Within r²SCAN+rVV10, Zn₂OSe in P2₁ is found to have a volume of 16.9 Å³/atom. Within r²SCAN+U, Fe₂CrO₆ in R3m is found to have a volume of 13.1 Å³/atom. InMoO₆ in P1̄ was studied in r²SCAN+rVV10, where its volume equals 14.6 Å³/atom. LaCo4Ru in P-6m2 was studied in r²SCAN, where its volume equals 15.5 Å³/atom. Within r²SCAN+U, ordered In₀.₅Ga₀.₅VO₃ in P2₁ is found to have a volume of 11.3 Å³/atom. LaScC₂ in P1 (no spin) was studied in r²SCAN+rVV10, where its volume equals 16.3 Å³/atom. Cr2Se2S in C2/c was studied in r²SCAN+rVV10, where its volume equals 18.7 Å³/atom. When ScAlO3 (Pnma) is measured, the volume is 9.30 Å³/atom (293 K, diffraction). scandium orthoaluminate (ScAlO₃) in P6₃cm was studied in r²SCAN+U, where its volume equals 10.2 Å³/atom. BiAuHfTe₄ in C2/m was studied in r²SCAN+rVV10, where its volume equals 32.7 Å³/atom. Within r²SCAN+U, RbBaNiIrO₆ in R3̄m is found to have a volume of 13.8 Å³/atom. Within r²SCAN, Au₆AlSi in Fm3̄m is found to have a volume of 17.0 Å³/atom. Within r²SCAN, ScHf3N5 in Cmcm is found to have a volume of 11.8 Å³/atom. BiFe₃O₆ in Pbcm was studied in r²SCAN+U+rVV10, where its volume equals 11.2 Å³/atom. Within r²SCAN, Hf₃Fe₆H₈ in I4₁/a is found to have a volume of 9.2 Å³/atom. Hf₄Zr₃N in P6₃22 was studied in r²SCAN, where its volume equals 20.3 Å³/atom. TiNb₃B₈ in P6/mmm was studied in r²SCAN, where its volume equals 9.1 Å³/atom. Within r²SCAN, Sc2ZnGe3 in Amm2 (no spin) is found to have a volume of 18.0 Å³/atom. Within HSE, Na₂OsVO₆ in C2/m is found to have a volume of 10.5 Å³/atom. MgHf₃ in P4/nmm (no spin) was studied in r²SCAN, where its volume equals 22.2 Å³/atom. Mg₂HfSnO₆ in R3 was studied in r²SCAN+U+rVV10, where its volume equals 11.2 Å³/atom. Within r²SCAN+rVV10, Sc₃Se₃S in Amm2 is found to have a volume of 21.6 Å³/atom. Ca₂Si₃S in R3̄m was studied in r²SCAN, where its volume equals 21.9 Å³/atom. Within r²SCAN+rVV10, P₃O₇ in Pnma is found to have a volume of 11.6 Å³/atom. Within r²SCAN, Sc₂ZrAl in P4/mmm is found to have a volume of 21.3 Å³/atom. Mg₂NiP₂ in I4̄m2 was studied in r²SCAN+rVV10, where its volume equals 19.0 Å³/atom. Mg2(SO4)S in P2/c was studied in r²SCAN+rVV10, where its volume equals 13.7 Å³/atom. Within r²SCAN+rVV10, GaSb₂ in R3̄m is found to have a volume of 30.7 Å³/atom. Within r²SCAN+rVV10, Bi3S5 in P-1 is found to have a volume of 25.2 Å³/atom. Ag2TiF6 in P42/mnm was studied in r²SCAN, where its volume equals 15.4 Å³/atom. Within GGA-PBEsol, ZrTaCo₂ in P2₁/m is found to have a volume of 14.7 Å³/atom. Mn3PtSb2 in P-4m2 was studied in r²SCAN, where its volume equals 19.7 Å³/atom. Within r²SCAN, K₄FeTe₃ in P2₁3 is found to have a volume of 38.8 Å³/atom.